Computed values

Compound & Symmetry & System & Method & Result & measured \\
\hline
Ta2O5 & Pmm2 & -3.6% uniaxial strain along [010] & PBEsol & m$_{h}$* (harmonic average over directions) 1.842 mₑ; energy relative to the unstrained structure 13.31 meV per atom; uniaxial stress (tension positive) -9.905 GPa & - \\
AlIn$_{3}$Cu$_{4}$O$_{8}$ & No. 10 & under 4 GPa & PBEsol & cell volume per atom 12.4 A^3/atom & - \\
AlCo$_{8}$Nb$_{3}$ & No. 160 & - & PET-OMat-S (machine-learned potential) & cell volume per atom 12.5 A^3/atom & - \\
rutile GeO$_{2}$ & No. 136 & under 9 GPa & rigid-ion Morse (force field) & cell volume per atom 9.1 A^3/atom & GeO2 (P42/mnm) at ambient pressure: volume 9.23 Å³/atom (diffraction) \\
In$_{2}$O$_{3}$ & No. 62 & - & MACE-MPA-0 (machine-learned potential) & E$_{f}$ -1.53 eV per atom & In2O3 (Ia-3): formation enthalpy -930.9 kJ/mol (298 K) \\
SnGe2SiO8 & Imm2 & at 8 GPa & MACE-MPA-0 (machine-learned potential) & cell volume per atom 9.6 A^3/atom & - \\
pyrite-type PdAs$_{2}$ & - & - & r2SCAN & bulk modulus B 121 GPa & - \\
CdPbSTe & No. 59 & - & PBE & cell volume per atom 27.8 A^3/atom & - \\